Calculated properties

Within r²SCAN+rVV10, RbLa$_{2}$CuS$_{6}$ in C2/c is found to have a volume per atom of 25 A^3/atom.
Within optB86b-vdW, cubic double perovskite Cs$_{2}$AgInBr$_{6}$ is found to have a magnetization M of 0.0 μB/atom.
La3Sb2Te3 in P63/mcm was studied in PBE, where its calculated VBM–CBM gap equals 0.0 eV.
Within r2SCAN, AgAuF$_{4}$ in Immm is found to have a volume per atom of 14 A^3/atom. When AgAuF4 (I4/mcm) is measured, the volume is 15.12 Å³/atom (diffraction).